| compound | space group | case | theory | remark | result | observed |
|---|---|---|---|---|---|---|
| chromium thiophosphate | C2/m | nanosheet, 2-layer | LDA | - | E_vac − E_CBM 5.10 eV | - |
| ordered Al0.5In0.5Te0.25Se0.375S0.375 | P3m1 | - | MACE-MPA-0+D3(BJ) (machine-learned potential) | - | atomic volume 27.6 Å³ per atom | - |
| PtPdSi | I-4m2 | (100) surface, film 6.1 angstroms in thickness | PW91 | - | DOS near E_F (about ±0.2 eV) 0.235 states/eV per atom | - |
| Al2InN3 | Cmc2_1 | - | PBE | - | bulk modulus 168 GPa | - |
| LaPd2As2 | I4/mmm | (100) surface, film 12.7 angstroms in thickness | RPBE | - | DOS near E_F (about ±0.2 eV) 0.380 states/eV per atom | - |
| Ga3PAsSb | P3m1 | (11-20) surface, film 8.2 angstroms in thickness | PBE | - | E_vac − E_CBM 3.90 eV | - |
| magnesium metavanadate | Amm2 | neutral point defect Vac_O (2-fold site), 36-site supercell | r²SCAN | - | net spin magnetization integrated over the cell 2 μ_B; largest local magnetic moment (spin contribution) 0.668 μ_B | - |
| sphalerite zinc telluride | - | - | PBEsol | - | atomic volume 28.8 Å³ per atom | volume = 28.22 Å³/atom (diffraction) |
| hexagonal tungsten disilicide | P6_422 | (11-20) surface, film 10.0 angstroms in thickness | HSE06 | - | calculated energy band gap 0.00 eV | WSi2 (hexagonal, P6222): band gap = 0.4 eV (film, from temperature dependence of resistivity, resistivity versus temperature) |
| IrPtO4 | P-3m1 | neutral O vacancy (next to 3 Pt), 24-atom cell, from the pure elements | PBE | doubtful: it includes the strain energy of another functional's geometry | defect formation energy 1.98 eV | - |
| MgFe2O3 | - | film with its surfaces parallel to the (001) planes, ~13 Å thick, outermost Fe replaced by Ni | WC | - | net spin moment 0.95 μ_B/atom | - |
| Pt3Au | C2/c | (001) surface, film 4.6 angstroms in thickness | PBEsol | - | DOS near E_F (about ±0.2 eV) 1.440 states/eV per atom | - |